Calculated properties

Q: What does r²SCAN give for D03 Fe3Al (at 5 GPa) (remark: doubtful; without LO-TO splitting)?
A: The highest zone-center phonon is 373 cm⁻¹.

Task: estimate the GGA-PBEsol result for TlLaAsCl in R3m.
Answer: density 5.891 g/cm³, mean distance to the nearest neighbour 2.955 Å, lattice constant a 4.288 Å, lattice constant c 24.10 Å and mean distance from the Tl site to its 6 nearest neighbours 3.513 Å

Task: estimate the GGA-PBE result for a two-dimensional (2D) nanosheet of HfSnS2Se2 (ε_biax = -1.5% in plane) (remark: doubtful).
Answer: work function 5.90 eV

Task: estimate the GGA-PBEsol result for YSc2In2N5 in R-3m (-1% uniaxial strain parallel to [1-100]).
Answer: lattice constant a 3.275 Å, lattice constant c 39.42 Å, density 6.469 g/cm³, mean distance to the nearest neighbour 2.282 Å, shortest distance from Y to its first shell of neighbours 2.335 Å and longest distance from Y to its first shell of neighbours 2.346 Å

Task: estimate the PW91 result for L10 PtZn in P4/mmm (-2.4% biaxial strain in the (001) plane).
Answer: density of states within about 0.2 eV of the Fermi level 0.249 states/eV per atom and mean Fermi velocity 11.01 10⁵ m/s

Q: What does r²SCAN give for Ni3TeO6 in R3?
A: The largest spin moment on one atom is 1.680 μB.
In the lab, it shows an ordered moment of 1.93 μB (for Ni, taken as equal on the three Ni sites, at 1.5 K, by neutron diffraction, on a powder).

Q: What does AM05 give for TiPtSi2 in Pmn21?
A: The density of states within about 0.2 eV of the Fermi level is 0.352 states/eV per atom.

Task: estimate the GGA-PBEsol result for Li2CdPb in Fm-3m.
Answer: elastic constant C44 35.76 GPa and Poisson's ratio (Hill average) 0.282

Task: estimate the PET-OMat-S (machine-learned potential) result for Ni4GeSi3 in Cmc21 (remark: doubtful: it relaxed to a cell whose proportions differ from the given one's by over 8%).
Answer: formation energy -0.42 eV per atom

Task: estimate the SevenNet-0 (machine-learned potential) result for Pb2SnTiO6 in Pmm2.
Answer: bulk modulus 63 GPa

Q: What does GGA-PBE give for NiC3Sb4 in I-42m (at 4 GPa)?
A: The volume is 17.9 Å³ per atom.

Task: estimate the MACE-MPA-0 (machine-learned potential) result for ordered Sn0.2Si0.8 in R3m (-0.75% (0001) biaxial strain).
Answer: volume 23.0 Å³ per atom